Ti5Ge3 (P6_3/mcm) | PBE0 | volume: 16 Å³/atom; vs measured: volume = 16.06 Å³/atom (diffraction)
FeOCl (Pmmn) | RPBE (remark: it relaxed far from the starting structure) | volume: 20 Å³/atom; vs measured: volume = 16.47 Å³/atom (diffraction)
spinel ZnCr2S4 (Fd-3m) | vdW-DF2 | volume: 19 Å³/atom; vs measured: volume = 17.72 Å³/atom (diffraction)
AlB2-type LuB2 (P6/mmm) | DFT (PBE) | volume: 11 Å³/atom; vs measured: volume = 11.26 Å³/atom (diffraction)
zinc-blende HgSe (F-43m) | r²SCAN-L | volume: 30 Å³/atom; vs measured: volume = 28.15 Å³/atom (diffraction)
monoclinic ZrO2 (P21/c) | MS2 | volume: 12 Å³/atom; vs measured: volume = 11.72 Å³/atom (diffraction)
C15 LuFe2 (Fd-3m) | DFT (PBE) | volume: 15 Å³/atom
Cu3Ba2NaS5 (C2/m) | revPBE+D3 | volume: 20 Å³/atom; vs measured: volume = 21.35 Å³/atom (293 K, diffraction)
Cr2SiO4 (Fddd) | r2SCAN meta-GGA | volume: 11 Å³/atom; vs measured: volume = 10.89 Å³/atom (diffraction)
RuO2 (Pa-3) | LAK | volume: 10 Å³/atom; vs measured: RuO2 (P42/mnm): volume = 10.46 Å³/atom (diffraction)
CoTiO3 (R-3) | r²SCAN+U | volume: 10 Å³/atom; vs measured: volume = 10.27 Å³/atom (diffraction)
orthorhombic CoHoO3 | DFT-LDA | volume: 10 Å³/atom; vs measured: volume = 10.27 Å³/atom (diffraction)
alpha-WCl6 | r²SCANh | volume: 28 Å³/atom; vs measured: volume = 25.50 Å³/atom (diffraction)
seligmannite CuPbAsS3 | HSE06 hybrid DFT | volume: 24 Å³/atom; vs measured: volume = 22.44 Å³/atom (diffraction)
FeO (Fm-3m) | DFT (PBE) | volume: 10 Å³/atom; vs measured: volume = 10.12 Å³/atom (298 K, diffraction)
spinel Cr2CdO4 (Fd-3m) | DFT (PBEsol) | volume: 11 Å³/atom; vs measured: volume = 11.34 Å³/atom (diffraction)